## Na7Co2O6 (sodium cobalt oxide) in C2/c
HSE06+D3 results
calculated band gap: 1.86 eV

## Hf2SnC MAX phase in P6_3/mmc
r2SCAN meta-GGA results
V/N: 17.3 Å³/atom

## pyrite-type RhSe2
PBE+D3 results
length of lattice vector a: 6.013 Å
measured: a = 5.982 Å (diffraction)

## tolbachite (CuCl2) in C2/m
r²SCANh results
enthalpy of formation: -0.81 eV/atom
measured: formation enthalpy = -220.1 kJ/mol (298 K)